Computed values

Formula	Space group	System	experimental value	Functional	Atomic volume [Å³ per atom]
SnSi5C6	P3m1	+0.8% uniaxial strain along [0001]	-	GFN1-xTB (tight binding)	12
CuSn2ZnO4	P4mm, tetragonal	-	-	optB88-vdW	17
HfWMo2N4	C2/m, monoclinic	+2% biaxial strain in the (001) plane	-	SevenNet-l3i5 (machine-learned potential)	11
TaNbMo2Ir4Si4	Pm, monoclinic	-1.6% biaxial strain in the (001) plane	-	PET-OMat-S (machine-learned potential)	14
Cu4In	P-6m2, hexagonal	-	-	PET-OMat-S (machine-learned potential)	14
ordered Si0.5Ge0.5	Cm, monoclinic	-3% uniaxial strain along [100]	-	GFN1-xTB (tight binding)	23
Hf3CN2	P21/m	-1% biaxial strain in the (001) plane	-	PET-OMAD-S (machine-learned potential)	12
palladium monoselenide	P42/m, tetragonal	-	PdSe (P42/mbc): volume 19.50 Å³/atom (153 K, diffraction)	DFT (PBE)	20
HfSnO4	R-3m, rhombohedral	at 20 GPa	-	DFT (PBEsol)	10
Ba2TiPbO6	Fm-3m, cubic	-3.6% biaxial strain in the (001) plane	-	PET-OMat-S (machine-learned potential)	14
CsOs2O6	Fd-3m, cubic	+1.5% biaxial strain in the (001) plane	-	PET-OMAD-S (machine-learned potential)	15
Zn2SO4	P2/c	+1.5% biaxial strain in the (001) plane	-	MACE-MPA-0+D3(BJ) (machine-learned potential)	15